Computed values

* MgSiO3 ilmenite, external pressure of 3 GPa: PET-OMAD-S (machine-learned potential) C44 110.3 GPa, νH 0.244, polycrystalline longitudinal elastic wave velocity vl 10.02 km/s, aggregate shear-wave velocity VS 5.830 km/s, Debye temperature ΘD from the average sound velocity 935.6 K; vs lab value: MgSiO3 (akimotoite, R-3) at ambient pressure: Poisson's ratio = 0.24; MgSiO3 (ilmenite, R-3): transverse speed of sound = 5.9 km/s (298 K, VRH aggregate from single-crystal moduli); MgSiO3 (ilmenite, R-3) at ambient pressure: C44 = 106 GPa (single crystal), longitudinal speed of sound = 10.1 km/s (298 K, isotropic average from elastic moduli), Debye temperature = 943 K (298 K, from elastic constants, from room-temperature elastic moduli)
* B2 ScCd in Pm-3m: DFT-r2SCAN C44 63.43 GPa, Drude plasma energy ħω_p averaged over directions 4.390 eV, ρ0λ averaged over transport directions 11.85 10⁻¹⁶ Ω m², νH 0.283, polycrystalline longitudinal elastic wave velocity vl 4.537 km/s, aggregate shear-wave velocity VS 2.496 km/s
* Hg2SeTe in R3m: PET-OMAD-S (machine-learned potential) C44 10.23 GPa, νH 0.373, polycrystalline longitudinal elastic wave velocity vl 2.764 km/s, aggregate shear-wave velocity VS 1.244 km/s, Debye temperature ΘD from the average sound velocity 131.9 K
* BaHI in P4/nmm: PET-OMAD-S (machine-learned potential) C44 18.87 GPa, νH 0.244, polycrystalline longitudinal elastic wave velocity vl 2.977 km/s, aggregate shear-wave velocity VS 1.732 km/s, Debye temperature ΘD from the average sound velocity 189.4 K
* Ga2AlNAs2 in I-4m2: DFT-PBEsol C44 54.90 GPa, νH 0.281, Vickers hardness (empirical model) 7.026 GPa, polycrystalline longitudinal elastic wave velocity vl 5.543 km/s, aggregate shear-wave velocity VS 3.061 km/s, Debye temperature ΘD from the average sound velocity 384.6 K
* zinc-blende CdS in F-43m: DFT-PBE C44 25.58 GPa, νH 0.354, polycrystalline longitudinal elastic wave velocity vl 4.090 km/s, aggregate shear-wave velocity VS 1.946 km/s, Debye temperature ΘD from the average sound velocity 219.6 K; vs lab value: CdS (P63mc): Poisson's ratio = 0.364 (isotropic average of measured elastic constants), longitudinal speed of sound = 4.5 km/s (single crystal, 300 K, piezoelectrically active mode); CdS (hexagonal, point group 6mm, P63mc): transverse speed of sound = 1800 m/s (single crystal, shear mode); CdS (wurtzite, P63mc): Debye temperature = 219 K (0 K)
* HfVWC2 in R3m: MACE-MPA-0 (machine-learned potential) C44 81.58 GPa, νH 0.333, polycrystalline longitudinal elastic wave velocity vl 5.691 km/s, aggregate shear-wave velocity VS 2.850 km/s, Debye temperature ΘD from the average sound velocity 415.3 K
* LuPd2Sn in Fm-3m: DFT-PBEsol C44 48.74 GPa, νH 0.389, polycrystalline longitudinal elastic wave velocity vl 3.893 km/s, aggregate shear-wave velocity VS 1.659 km/s, Debye temperature ΘD from the average sound velocity 212.5 K; vs lab value: Debye temperature = 246 K (cubic L21 Heusler, ceramic, calorimetric, relaxation calorimetry)
* AgCuTi2 in P3m1: EAM (force field) C44 32.57 GPa, νH 0.355, polycrystalline longitudinal elastic wave velocity vl 4.730 km/s, aggregate shear-wave velocity VS 2.243 km/s, Debye temperature ΘD from the average sound velocity 294.9 K
* TiSi3C4 in P3m1: PET-OMAD-S (machine-learned potential) C44 61.45 GPa, νH 0.271, polycrystalline longitudinal elastic wave velocity vl 9.917 km/s, aggregate shear-wave velocity VS 5.557 km/s, Debye temperature ΘD from the average sound velocity 828.2 K
* TaWVRu in F-43m: DFT-PBEsol C44 88.52 GPa, Drude plasma energy ħω_p averaged over directions 3.296 eV, ρ0λ averaged over transport directions 20.77 10⁻¹⁶ Ω m², νH 0.324, polycrystalline longitudinal elastic wave velocity vl 5.376 km/s, aggregate shear-wave velocity VS 2.746 km/s
* TiMoVC2 in R3m: PET-OMat-S (machine-learned potential) C44 88.97 GPa, νH 0.280, polycrystalline longitudinal elastic wave velocity vl 7.660 km/s, aggregate shear-wave velocity VS 4.233 km/s, Debye temperature ΘD from the average sound velocity 627.2 K
* CaCl2 in Fm-3m: DFT-PBEsol C44 6.85 GPa, νH 0.346, polycrystalline longitudinal elastic wave velocity vl 5.000 km/s, aggregate shear-wave velocity VS 2.424 km/s, Debye temperature ΘD from the average sound velocity 280.3 K
* LiNbO3-type LiOsO3 in R3c: PET-OMAD-S (machine-learned potential) C44 99.69 GPa, νH 0.287, polycrystalline longitudinal elastic wave velocity vl 5.560 km/s, aggregate shear-wave velocity VS 3.039 km/s, Debye temperature ΘD from the average sound velocity 473.9 K
* Heusler HfNi2Al in Fm-3m: DFT (LDA) C44 50.64 GPa, νH 0.379, polycrystalline longitudinal elastic wave velocity vl 5.022 km/s, aggregate shear-wave velocity VS 2.218 km/s, Debye temperature ΘD from the average sound velocity 315.0 K; vs lab value: Debye temperature = 287 K (Heusler)
* ScInAlN3 in P3m1: PET-OMAD-S (machine-learned potential) C44 102.9 GPa, νH 0.260, polycrystalline longitudinal elastic wave velocity vl 7.880 km/s, aggregate shear-wave velocity VS 4.486 km/s, Debye temperature ΘD from the average sound velocity 674.5 K